Benchmark for C5H5CuIN3O (C2/c)

### Volume
| source | value | notes |
|---|---|---|
| r2SCAN+rVV10 | 12.07 Å³/atom | calculated |
| experiment | 12.52 Å³/atom | 100 K, diffraction |